Compound & Symmetry & System & Method & Remark & Result & experiment \\
\hline
tetragonal NiPtTi$_2$Ge$_2$ & P$\bar{4}$m2 & substitutional Si impurity at the Ge site, substituted fraction x = 1/8 & HISS & - & calculated largest gap near E$_F$ 0.610 eV; calculated E$_{LUMO}$ − E$_{HOMO}$ 0.610 eV & - \\
PdSe6Br2 & P-1 & neutral Br vacancy, 27-atom cell & mBEEF & - & calculated largest gap near E$_F$ 0.563 eV; calculated E$_{LUMO}$ − E$_{HOMO}$ 0.563 eV & - \\
monoclinic AgC$_2$O$_2$ & P2$_1$/c & substitutional P impurity at the C site (site 2 of 2), 12.5% P doping & LDA & - & calculated largest gap near E$_F$ 0.206 eV; calculated E$_{LUMO}$ − E$_{HOMO}$ 0.000 eV & - \\
orthorhombic Zn$_6$S$_3$Se$_2$Te & C222 & neutral Se monovacancy, supercell size: 24 atoms & HSE06 & - & calculated largest gap near E$_F$ 2.361 eV; calculated E$_{LUMO}$ − E$_{HOMO}$ 2.361 eV & - \\
trigonal Ag$_3$FrS$_2$ & P$\bar{3}$m1 & neutral interstitial Ag, supercell size: 36 atoms & r²SCAN & doubtful: the moment doesn't fit the electron count, so bands are partly filled on this k-mesh & calculated largest gap near E$_F$ 1.075 eV; calculated E$_{LUMO}$ − E$_{HOMO}$ 0.000 eV & - \\
orthorhombic BiIO$_4$ & Pca2$_1$ & substitutional Se impurity at the O site (site 2 of 4), substituted fraction x = 1/16 & r²SCAN+D3(BJ) & - & calculated largest gap near E$_F$ 2.222 eV; calculated E$_{LUMO}$ − E$_{HOMO}$ 2.222 eV & undoped BiIO4 (orthorhombic, Pca21): optical gap 3.13 eV (powder, 298 K, indirect, UV-vis diffuse reflectance) \\
HfSn4S2Se8 & P3m1 & P substituting for S (site 2 of 2), 12.5% P & CAM-B3LYP & doubtful & calculated largest gap near E$_F$ 2.483 eV & - \\
rhombohedral tin(IV) sulfide & R$\bar{3}$m & substitutional Lu impurity at the Sn site (site 1 of 2), substituted fraction x = 1/12 & HSE06 & - & calculated largest gap near E$_F$ 1.815 eV; calculated E$_{LUMO}$ − E$_{HOMO}$ 0.000 eV; net spin magnetic moment per cell 1 μ_B; largest local spin magnetic moment μ$_{spin}$ 0.124 μ_B & undoped SnS2 (CdI2 type, P-3m1): band gap 2.22 eV (single crystal, 300 K, indirect, allowed transitions, optical absorption) \\
C3NH5Br & - & sheet & HSE06 & - & calculated largest gap near E$_F$ 5.057 eV; calculated E$_{LUMO}$ − E$_{HOMO}$ 5.057 eV & - \\
rhombohedral GaCdSbSe & R3m & substitutional Ag impurity at the Cd site, 14.3% Ag doping & r²SCAN & - & calculated largest gap near E$_F$ 0.582 eV; calculated E$_{LUMO}$ − E$_{HOMO}$ 0.000 eV & - \\
tetragonal AlAg$_2$BSe$_4$ & I$\bar{4}$ & - & HSE06 & - & calculated largest gap near E$_F$ 2.367 eV; calculated E$_{LUMO}$ − E$_{HOMO}$ 2.367 eV & - \\
trigonal WSc$_2$Ba$_3$O$_9$ & P$\bar{3}$m1 & neutral O monovacancy (next to 1 W), supercell size: 30 atoms & DSH & - & calculated largest gap near E$_F$ 2.435 eV; calculated E$_{LUMO}$ − E$_{HOMO}$ 1.593 eV; net spin magnetic moment per cell 0.000 μ_B; largest local spin magnetic moment μ$_{spin}$ 0.315 μ_B & - \\
monoclinic SnSi$_3$C$_2$Ge$_2$ & C2 & - & TPSSh & - & calculated largest gap near E$_F$ 0.756 eV; calculated E$_{LUMO}$ − E$_{HOMO}$ 0.756 eV & - \\
tetragonal PbSr$_3$Te$_4$ & P4/mmm & neutral antisite Sr on the Pb sublattice, supercell size: 32 atoms & evGW0@r²SCAN & - & calculated largest gap near E$_F$ 2.039 eV; calculated E$_{LUMO}$ − E$_{HOMO}$ 2.039 eV & - \\
tetradymite (Bi2Te2S) & R-3m & - & HSEsol+SOC & - & calculated largest gap near E$_F$ 0.247 eV; calculated E$_{LUMO}$ − E$_{HOMO}$ 0.247 eV & band gap 0.22 eV (polycrystal, from the Seebeck coefficient against temperature) \\
cubic RhSbSe & P2$_1$3 & - & GGA-PBEsol & - & calculated largest gap near E$_F$ 0.694 eV; calculated E$_{LUMO}$ − E$_{HOMO}$ 0.694 eV & - \\
laurionite-type BaHOI & - & - & r²SCAN+D3(BJ)-ATM & - & calculated largest gap near E$_F$ 4.785 eV; calculated E$_{LUMO}$ − E$_{HOMO}$ 4.785 eV & - \\
wurtzite zinc(II) selenide & P6$_3$mc & - & HSE06 & - & calculated largest gap near E$_F$ 2.462 eV; calculated E$_{LUMO}$ − E$_{HOMO}$ 2.462 eV & band gap 2.8 eV (wurtzite) \\
tetragonal CdMgSi$_2$P$_4$ & I$\bar{4}$ & - & optPBE-vdW & - & calculated largest gap near E$_F$ 1.634 eV; calculated E$_{LUMO}$ − E$_{HOMO}$ 1.634 eV & - \\
trigonal Al$_4$PAsSb$_2$ & P3m1 & - & r²SCAN & - & calculated largest gap near E$_F$ 0.767 eV; calculated E$_{LUMO}$ − E$_{HOMO}$ 0.767 eV & - \\
PdSe2 & P21/c & Te substituting for Se, 6.25% Te & HSE06 & - & calculated largest gap near E$_F$ 1.000 eV; calculated E$_{LUMO}$ − E$_{HOMO}$ 1.000 eV & undoped PdSe2 (Pbca): band gap 0.4 eV (powder, resistivity) \\
triclinic W$_2$La$_2$O$_9$ & - & substitutional Gd impurity at the La site (site 1 of 2), substituted fraction x = 1/4 & HSE06 & - & calculated largest gap near E$_F$ 4.398 eV; calculated E$_{LUMO}$ − E$_{HOMO}$ 4.398 eV; net spin magnetic moment per cell 7 μ_B; largest local spin magnetic moment μ$_{spin}$ 6.849 μ_B & - \\
Mg3N2 & Ia-3 & Be substituting for Mg, 1 in 24 & M08-SO & - & calculated largest gap near E$_F$ 5.178 eV; calculated E$_{LUMO}$ − E$_{HOMO}$ 5.178 eV & undoped Mg3N2 (anti-bixbyite, Ia-3): band gap 2.8 eV \\
cubic zinc peroxide & Pa$\bar{3}$ & - & AK13 & - & calculated largest gap near E$_F$ 3.351 eV; calculated E$_{LUMO}$ − E$_{HOMO}$ 3.351 eV & ZnO2 (Pa-3): band gap 4.6 eV (nanostructure, optical absorption) \\
BaSr2AlO4F & I4/mcm & Zn substituting for Al, 1 in 4 & r²SCAN+D3(BJ)-ATM & - & calculated largest gap near E$_F$ 5.071 eV; calculated E$_{LUMO}$ − E$_{HOMO}$ 0.000 eV & - \\
Rb2AuBi & Cmcm & - & r²SCAN+rVV10 & - & calculated largest gap near E$_F$ 1.247 eV; calculated E$_{LUMO}$ − E$_{HOMO}$ 1.247 eV & - \\
triclinic Ge$_8$SSe$_6$Te & P1 & neutral Ge monovacancy (site 4 of 8), supercell size: 32 atoms & HSE06 & - & calculated largest gap near E$_F$ 0.314 eV; calculated E$_{LUMO}$ − E$_{HOMO}$ 0.000 eV & - \\
tetragonal Ag$_5$PO$_4$Te & P4/nmm & - & DD-RSH-CAM & - & calculated largest gap near E$_F$ 1.815 eV; calculated E$_{LUMO}$ − E$_{HOMO}$ 1.815 eV & - \\
FrMnBr3 & P63/mmc & S substituting for Br, 1 in 18 & DD-r²SCANH & not the ground state & calculated largest gap near E$_F$ 2.786 eV; net spin magnetic moment per cell 29 μ_B; largest local spin magnetic moment μ$_{spin}$ 4.601 μ_B & - \\
hexagonal Bi$_2$Si$_3$O$_9$ & P6$_3$/m & - & PBEsol+SOC & - & calculated largest gap near E$_F$ 3.294 eV; calculated E$_{LUMO}$ − E$_{HOMO}$ 3.294 eV & - \\
cubic K$_2$FrAs & Fm$\bar{3}$m & - & B3LYP & - & calculated largest gap near E$_F$ 1.245 eV; calculated E$_{LUMO}$ − E$_{HOMO}$ 1.245 eV & - \\
scheelite-type yttrium orthovanadate & - & substitutional Cd impurity at the vanadium site, substituted fraction x = 1/4 & MVS & - & calculated largest gap near E$_F$ 1.718 eV; calculated E$_{LUMO}$ − E$_{HOMO}$ 0.000 eV & YVO4 (I41/amd): optical gap 3.78 eV (at an unstated temperature, by optical absorption, on a single crystal) \\